DFT results

formula & symmetry & system & theory & remark & result & expt. \\
\hline
Cl6Cs2GaTl & P4/mmm, #123 & - & DFT (r2SCAN) & - & density of states within about 0.2 eV of the Fermi level 0.156 states/eV per atom & - \\
GeRh8 & I4/mmm, #139 & +3% (110) biaxial strain & TM & - & density of states within about 0.2 eV of the Fermi level 1.410 states/eV per atom & - \\
GeS4Si & I-4, #82 & - & DFT-PBEsol & doubtful & hole mass (harmonic mean over directions) 1.093 m_e & - \\
Al4CO4 & Cmc21 & +1.5% uniaxial strain along [001], other dimensions held & DFT (r2SCAN) & doubtful & hole mass (harmonic mean over directions) 6.926 m_e & - \\
Ag12BiIn3 & Im-3m, #229 & [001] axis strained uniaxially by -1.2% & DFT-PBEsol & - & volume 18 Å³/atom & - \\
NbV2O6 & P42/mnm & on the lattice of NbMo2O6 & hybrid DFT (HSE06) & - & largest spin moment on one atom 1.452 μB & - \\
Bi2FeY6 & P-62m, #189 & with the lattice vectors of Y6FeSb2 & HSE12 & - & density of states within about 0.2 eV of the Fermi level 0.471 states/eV per atom; spin polarisation near the Fermi level 60.26 %; largest spin moment on one atom 2.968 μB & - \\
Ru2ZnGa & I4/mmm & - & AM05 & - & density of states within about 0.4 eV of the Fermi level 0.941 states/eV per atom & - \\
C16H30Si2 & P-1, #2 & at a pressure of 2 GPa & r²SCAN+D3(BJ) & doubtful: two programs disagree under rVV10 & lattice constant b 8.364 Å; change in volume -13.59 % & C16H30Si2 (P-1): a = 6.363, b = 8.963, c = 9.157 Å (single crystal, 178 K, single-crystal X-ray diffraction, on the paper's own axes) \\
C4H4TlI3N2 & P-1, #2 & [010] axis strained uniaxially by +0.75% & PBE0+SOC & - & calculated smallest direct gap 3.449 eV & - \\
YPd5Se & P4/mmm & - & revTPSS & - & calculated band gap 0.0 eV & - \\
MgZn3TeSe3 & Cm & - & DFT-PBEsol & - & density 4.905 g/cm³; mean distance to the nearest neighbour 2.486 Å; lattice constant a 15.22 Å; lattice constant b 4.123 Å; lattice constant c 7.109 Å; β of the conventional cell 117.4 ° & - \\
BiScTe & P4/nmm, #129 & - & DFT (LDA) & - & volume 26 Å³/atom & - \\
Al8C2OS7 & Cm, #8 & +1.5% (010) biaxial strain, out-of-plane dimension fixed & hybrid DFT (HSE06) & - & calculated band gap 3.1 eV & - \\
H2KO3PS & Cm, #8 & - & DFT (LDA) & - & mean electron mass 0.44 m_e & - \\
Br6K2Pb & I4/m, #87 & - & DFT (r2SCAN) & - & energy of formation -1.3 eV/atom & - \\